Simulation summary

formula & symmetry & case & functional & remark & result & lab value \\
\hline
AlGaAs$_{2}$ & #156 & (11-20) facet, t$_{film}$ = 8.0 Å & WC & - & electron affinity (EA) 3.83 eV & - \\
θ-CuAl$_{2}$ & #140 & (101) facet, t$_{film}$ = 7.6 Å & PBE & - & work function 4.44 eV & - \\
rock-salt cesium iodide & - & (110) facet, t$_{film}$ = 10.8 Å & LDA & - & calculated electronic band gap 3.39 eV & bulk CsI (phase not stated): band gap 6.2 eV (Tl-activated, approximate) \\
wurtzite aluminum phosphide & - & - & LAK & doubtful: it includes the strain energy of another functional's geometry & formation energy per atom -0.75 eV/atom & AlP (F-43m): formation enthalpy -166.5 kJ/mol (single crystal, 298 K) \\
In2PBr & Pmn21 & sheet, 1 layer & LDA & - & formation energy per atom -0.36 eV/atom & - \\
Cu & Fm-3m & (001) surface, 3.6 Å film & PBEsol & - & N(E) within ~0.2 eV of E$_{F}$ 0.346 states/eV per atom & - \\
Al$_{2}$Hf$_{4}$CN & #164 & (11-20) facet, t$_{film}$ = 8.0 Å & PBEsol & - & N(E) within ~0.2 eV of E$_{F}$ 0.636 states/eV per atom & - \\
SnGeSeTe & #26 & 2D form, 2-layer stack & HSE06@PBE & doubtful & electron affinity (EA) 3.37 eV & - \\
α-germanium telluride & #160 & - & HSE06@PBE & - & calculated E$_{g}$ (direct) 0.701 eV & - \\
cubic perovskite lithium barium fluoride & - & Zn replacing Li, on 1 of 8 sublattice sites & PBEsol & - & unit-cell parameter a 3.991 Å; mean dopant-site bond length (CN = 6) 2.022 Å; relative change in mean atomic volume 2.799 % & - \\
NbMoS4 & C2/m & sheet, 1 layer & PBE+D3(BJ) & - & N(E) within ~0.2 eV of E$_{F}$ 0.496 states/eV per atom & - \\
Cd3S2Se & P3m1 & (11-20) surface, 8.5 Å film & rev-vdW-DF2 & - & electron affinity (EA) 4.63 eV & - \\
iron (Fe) & #225 & (001) facet, t$_{film}$ = 13.6 Å & PBEsol & doubtful & work function 5.05 eV & Fe (Im-3m): work function 4.4 eV ((001) face, approximate value) \\
Na4MgTe2BrCl & I4mm & - & PBE & doubtful: the cell and its end members may not have kept one structure & ΔH$_{mix}$ relative to Na$_{4}$MgTe$_{2}$Cl$_{2}$ (I4/mmm) and Na$_{4}$MgTe$_{2}$Br$_{2}$ (I4/mmm) -2.163 meV/atom & - \\
C14 Fe$_{2}$Ti & - & - & LDA & - & unit-cell parameter a 4.587 Å; c lattice constant 7.553 Å & a = 4.78, c = 7.81 Å (C14 (MgZn2 type)) \\
Bi$_{3}$SbTe$_{6}$ & #6 & - & HSE06 & - & calculated electronic band gap 0.55 eV & - \\
tantalum pentoxide (Ta$_{2}$O$_{5}$) & #65 & - & PBEsol & - & unit-cell parameter a 3.845 Å; b lattice parameter 13.01 Å; c lattice constant 3.863 Å; crystallographic density D$_{x}$ 7.595 g/cm3; mean nearest-neighbour distance 1.936 Å; Ta–neighbour distance averaged over the 6 closest atoms 1.989 Å & Ta2O5 (α, tetragonal): density 8.37 g/cm³ \\
Ni$_{5}$FeCoMn & #123 & - & PBE & - & N(E) within ~0.4 eV of E$_{F}$ 1.219 states/eV per atom; spin polarization around the Fermi energy -46.69 %; maximum local spin moment 2.954 μB & - \\
PtGa & P213 & Hg substituting for Ga, 1 in 16 & r2SCAN & doubtful: it includes the strain energy of another functional's geometry & substitutional energy 1.92 eV & - \\
Pt$_{2}$Ta$_{2}$S$_{5}$ClSe$_{2}$ & #156 & far configuration & PBE+D3(BJ) & doubtful: the cells may differ in a second way, such as a distortion that only some of them made, so their differences needn't come from the stated change & unit-cell parameter a 7.006 Å; c lattice constant 10.91 Å & - \\
gallium nitride (GaN) & - & (10-10) facet, t$_{film}$ = 5.6 Å & HSE06@PBE & - & calculated electronic band gap 2.95 eV & bulk GaN (P63mc): band gap 3.39 eV (bulk) \\
zinc-blende InP & F-43m & (110) surface, 16.6 Å film & PBEsol & - & surface energy per unit area 0.70 J/m2 & surface energy 0.86 J/m² (single crystal, (110) face, indentation bend fracture) \\
Zn6SSe5 & Cm & (010) surface, 12.1 Å film & PBE & - & electron affinity (EA) 4.02 eV & - \\
hexagonal gallium phosphide & - & (11-20) facet, t$_{film}$ = 3.9 Å & PBE & - & IP 5.78 eV & GaP (F-43m): ionisation energy 5.86 eV \\
anti-CdI2-type Ti2O & P-3m1 & (11-20) surface, 7.4 Å film & PBEsol & - & N(E) within ~0.2 eV of E$_{F}$ 0.867 states/eV per atom & - \\
yttrium orthoaluminate (YAlO$_{3}$) & #167 & (11-20) facet, t$_{film}$ = 7.9 Å & SevenNet-0 (machine-learned potential) & - & surface energy per unit area 1.20 J/m2 & - \\
AlFe$_{2}$BiO$_{6}$ & #146 & Sn replacing Fe (site 1 of 2), on 1 of 8 sublattice sites & PBE & - & unit-cell parameter a 5.289 Å; c lattice constant 14.29 Å; mean dopant-site bond length (CN = 6) 2.095 Å; relative change in mean atomic volume 2.431 % & - \\
dhcp aluminum & #194 & (0001) facet, t$_{film}$ = 7.1 Å & PBEsol & doubtful & work function 3.84 eV & Al (Fm-3m): work function 4.24 eV (298 K, contact potential difference) \\
rock-salt silver chloride & #225 & - & PBE & - & V/N 22.0 Å³ per atom & volume 21.33 Å³/atom (diffraction) \\
ScZr$_{3}$Hf$_{4}$Si$_{4}$Ge$_{4}$ & #8 & - & RPBE & doubtful: it includes the strain energy of another functional's geometry & formation energy per atom -0.72 eV/atom & - \\
SnPbSSe & #160 & (11-20) facet, t$_{film}$ = 4.2 Å & rev-vdW-DF2 & - & electron affinity (EA) 3.59 eV & - \\
MnMgGe & - & slab model of the (001) surface, ≈13-Å-thick layer & PBE & - & maximum local spin moment 2.098 μB & - \\